First-principles data

When Sr3Pd4Si2 [No. 12] is calculated with r2SCAN, the V/N is 22 A^3/atom.
We ran r2SCAN on Y2Au4Zn3In [No. 115] and found that its V/N is 20 A^3/atom.
When ZnVO3 [No. 2] is calculated with r²SCAN+U, the V/N is 14 A^3/atom.
We ran r2SCAN on LaAg6Si2 [No. 123] and found that its V/N is 19 A^3/atom.
When C10H26Cl2MgN6O8 [No. 2] is calculated with r²SCAN+rVV10, the V/N is 9 A^3/atom. Experimentally, it has a volume of 10.10 Å³/atom (293 K, diffraction).
We ran r²SCAN+rVV10 on Sn(CH3)2(SCN)2 [No. 59] and found that its V/N is 13 A^3/atom. In the lab, Sn(CH3)2(SCN)2 (Pmmn) shows a volume of 13.92 Å³/atom (174 K, diffraction).
When SrRh3Si7 [No. 167] is calculated with r2SCAN, the V/N is 16 A^3/atom.
We ran r2SCAN on La4GeBi [No. 11] and found that its V/N is 32 A^3/atom.